First-principles data

rVV10 run on Mo₂S₂SeTe in Pm finished: volume per atom = 21.3 A^3/atom
r²SCAN run on Ti2MoGe2Si4 in C222, (001) surface, 19.6 Å film finished: surface energy = 2.10 J m-2
HSEsol run on Ba5SbP2 in Fmmm finished: N(E) within ~0.4 eV of E_F = 0.445 states/eV per atom
HSE run on Ba₃SrPt₃ in R3̄, neutral vacancy on the Sr sublattice (VSr), 28 atoms per supercell finished: N(E) within ~0.4 eV of E_F = 0.432 states/eV per atom
r²SCAN run on K₂TeBr₆ in P2₁/c, substitutional Cl on the Br site (ClBr) (site 1 of 3), 8.33% Cl substitution finished: calculated largest energy gap near the Fermi level = 2.520 eV, calculated HOMO-LUMO energy gap ΔE_HL = 2.520 eV; vs observed: undoped K2TeBr6 (P21/c): optical gap = 2.17 eV (optical)
HISS run on Ti₂Al₃, (100) thin film, approximately 8 Å thick, {110} in cubic notation, with germanium replacing the outermost aluminum finished: calculated electronic band gap = 0.00 eV
vdW-DF2 run on Ta₂MoZn in P4/mmm, neutral Zn antisite on the Ta site (ZnTa), 32 atoms per supercell finished: N(E) within ~0.4 eV of E_F = 0.606 states/eV per atom
r²SCAN run on Ba4TiRu3O12 in R-3m, La substituting for Ba (site 2 of 2), 1 in 8 finished: lattice parameter a = 5.712 Å, c lattice constant = 28.30 Å, average nearest-neighbor distance at the 12-coordinate dopant site = 2.808 Å, volumetric strain based on volume per atom = -1.057 %
WC run on Fe₂CoNi₃(010) slab in Cmmm, 20.9 Å thick film (remark: doubtful: it includes the strain energy of another functional's geometry) finished: surface energy = 2.95 J m-2
HSE run on Sc₄RuAg in P4/mmm, substitutional Pt on the Ru site (PtRu), 1 of 4 replaced finished: N(E) within ~0.4 eV of E_F = 0.796 states/eV per atom
HSE run on WTiMo2Se8 in Pmm2, neutral Mo vacancy (site 2 of 2), 24-atom cell, from the pure elements (remark: doubtful: it includes the strain energy of another functional's geometry) finished: E_f = 5.41 eV
r2SCAN+D4 run on MgZnO₂(100) slab in Pmma, 10.6 Å thick film finished: E_vac − E_CBM = 2.32 eV
vdW-DF2 run on La₂Cr₂CSi₂ in I4/mmm, neutral vacancy on the La sublattice (VLa), 35 atoms per supercell finished: N(E) within ~0.4 eV of E_F = 0.820 states/eV per atom
r²SCAN run on Sc₄ZrPd₅(110) slab in P4/mmm, 4.6 Å thick film finished: average nearest-neighbor distance ⟨d_NN⟩ = 2.669 Å, separation of the film's two opposite outermost atomic planes = 2.431 Å, minimum distance between any two atoms = 2.665 Å
r²SCAN run on Y₃Au₂Al in P4/mmm finished: C33 = 115.8 GPa, C44 = 40.24 GPa, Poisson's ratio (Voigt–Reuss–Hill average) = 0.311, polycrystalline longitudinal sound velocity = 3.981 km/s, aggregate shear-wave velocity V_S = 2.085 km/s, Debye temperature derived from elastic moduli = 243.2 K
PBEsol+D3 run on MgZn₂Se₃(100) slab in I4̄m2, 8.1 Å thick film finished: calculated electronic band gap = 2.30 eV
PET-MAD-S 1.6 (machine-learned potential) run on Y2TeSe in P63/mmc, S substituting for Se, 1 in 8 finished: substitutional energy = -0.53 eV
PET-OMAD-S (machine-learned potential) run on Cd2Zn3S2Te3 in R3m, neutral Zn interstitial, 30-atom cell, from the pure elements finished: E_f = 1.06 eV
r²SCAN run on Ta₃Nb₂VC₆ in C2/m finished: volume per atom = 10.9 A^3/atom
PBEsol+D3(BJ) run on Cs₂I₃BrF₂ in I4mm finished: electron effective mass m* = 0.41 m_e
LDA run on Ga₂Al₂AsSb₃ in Cm, neutral vacancy on the Sb sublattice (VSb) (site 3 of 6), vs. pure elements, 48 atoms/cell (remark: doubtful: it includes the strain energy of another functional's geometry) finished: E_f = 3.10 eV
HISS run on Hf₃IrAu₂Al₃(101̄0) slab in P6̄2m, 17.3 Å thick film finished: WF = 3.67 eV
GGA-PBEsol run on Mg₄Ag₄Bi₃Sb in I4mm finished: N(E) within ~0.4 eV of E_F = 0.221 states/eV per atom, mixing energy relative to MgAgBi and MgAgSb in the P4/nmm structure = 4.047 meV/atom
r²SCAN run on PtPd₃Al₃Ge in R3, substitutional Li on the Pd site (LiPd), 1 of 12 replaced finished: N(E) within ~0.4 eV of E_F = 0.264 states/eV per atom
HSE run on tetragonal AgTaO₃ finished: heat of formation = -2.12 eV per atom
GGA-PBEsol run on Ba₂SiGe₃ in Imm2 (remark: doubtful: the cell and its end members may not have kept one structure) finished: mixing energy relative to BaSi₂ and BaGe₂ in the P6/mmm structure = 11.12 meV/atom
LDA run on MgZn₅O₆ in P4̄m2 finished: calculated largest energy gap near the Fermi level = 1.176 eV, calculated HOMO-LUMO energy gap ΔE_HL = 1.176 eV
HSE run on LiMnF4 in P21/c, (001) surface, 13.1 Å film finished: valence band maximum below the vacuum level = 8.77 eV
HISS run on In₄Ga in P1̄ finished: volume per atom = 24.8 A^3/atom
mBEEF run on Mo7Cr in R-3m, neutral Mo vacancy (site 1 of 3), 32-atom cell finished: N(E) within ~0.4 eV of E_F = 0.662 states/eV per atom
vdW-DF-C09 run on TaIrSi in Pnma, neutral vacancy on the Ir sublattice (VIr), 24 atoms per supercell finished: N(E) within ~0.4 eV of E_F = 0.404 states/eV per atom
HSE run on CaCu₄P₂(001) slab in P4₂/mnm, 9.4 Å thick film (remark: doubtful: this k-mesh is coarse for a metal) finished: WF = 4.29 eV